In experiments on YCd4O(BO3)3 (Cm), the volume is 11.94 Å³/atom (293 K, diffraction). Calculations on YCd4O(BO3)3 [Cm] with revPBE+D3 yield a volume of 12.1 Å³ per atom.
Experiment gives NaFeO2 (Pna21) a volume of 13.60 Å³/atom (diffraction). Calculations on β-sodium ferrite with HSEsol yield a volume of 13.3 Å³ per atom.
As measured, NaBiO3 (R-3) has a volume of 14.30 Å³/atom (diffraction). With MS2, we obtain for ilmenite sodium metabismuthate [R-3] a volume of 14.3 Å³ per atom.
As measured, SnS (Pnma) has a volume of 24.19 Å³/atom (diffraction). With rVV10, we obtain for alpha-SnS [Pnma] a volume of 25.9 Å³ per atom.